* SiI3At [Pmn2_1], pressure: 6 GPa: PET-MAD-S 1.6+D3(BJ) (machine-learned potential) volume 31.8 Å³/atom
* In2SbAs [P-6m2], pressure: 2 GPa: r2SCAN meta-GGA volume 25.1 Å³/atom
* R-Nb2O5, (100) plane strained biaxially by +1.5%: HSE06 hybrid DFT volume 14.2 Å³/atom; vs experimental value: unstrained Nb2O5 (C2/m): volume = 14.64 Å³/atom (diffraction)
* Au2Mo [P6/mmm]: r2SCAN meta-GGA volume 16.8 Å³/atom
* MoNb2VSi4 [Pmmm], pressure: 12 GPa: r2SCAN meta-GGA volume 13.8 Å³/atom
* MnFe15 [Pm-3m]: MEAM (force field) volume 11.8 Å³/atom
* Sn3C4Si3 [Imm2]: GGA-PBEsol volume 15.3 Å³/atom
* CdMgTeSe [P4/mmm]: PBEsol+D3(BJ) volume 23.1 Å³/atom
* CSe2 [Pnma]: r2SCAN+D3(BJ) volume 29.2 Å³/atom
* NiNb7 [R-3m], [11-20] axis strained uniaxially by -0.5%: r2SCAN meta-GGA volume 17.1 Å³/atom
* Pu [I4/mmm]: GGA-PBEsol (remark: doubtful) volume 19.6 Å³/atom; vs experimental value: Pu (P21/m): volume = 20.03 Å³/atom (diffraction)
* PtCu3 [P4/nmm], -1.2% biaxial strain in the (001) plane: GGA-PBEsol volume 12.3 Å³/atom